First-principles data

compound	space group	functional	remark	E_form [eV per atom]	measured
Li3Lu3Se5S	Cm, #8	PBEsol	-	-1.7	-
Hf6Zr2N	Fm-3m, #225	vdW-DF3-opt2	doubtful: it includes the strain energy of another functional's geometry	-0.4	-
Au8In2Ge	Immm, #71	r2SCAN	-	0.0	-
A15 Nb3Al	-	r2SCAN	-	-0.2	formation enthalpy -77 kJ/mol (powder, 298 K, Knudsen effusion vapour pressure)
HfAuN	Pmmn, #59	r2SCAN	-	-1.2	-
Ti2Au2Al3Ga	Fmmm, #69	r2SCAN	-	-0.5	-
LaNiSi2	R-3m, #166	r2SCAN	-	-0.8	-
Sr4Cu4SOSe2F4	I4mm, #107	HSE06	-	-2.2	-
Ca3ZnIn4N4	I4mm	PBEsol	-	-0.4	-
Ti4VGa5	P4/mmm	SG4	doubtful: it includes the strain energy of another functional's geometry	-0.5	-
InS	I4/mcm, #140	LDA	-	-0.5	InS (Pnnm): formation enthalpy -138.1 kJ/mol, or -0.7157 eV/atom (298.15 K)
Ca2YAu2AgIn3	Amm2, #38	HSE06	doubtful: it includes the strain energy of another functional's geometry	-0.6	-
Mn2AlGaGe2	Imma	PET-OMat-S (machine-learned potential)	-	-0.2	-
V6Pd3Ni2Ag	C2/m, #12	PBEsol	-	-0.1	-
HfZr2STe5	Cm, #8	PET-OMat-S (machine-learned potential)	doubtful: it includes the strain energy of another functional's geometry	-1.0	-
MgNi2Sb	Fm-3m, #225	r²SCAN+rVV10	-	-0.2	-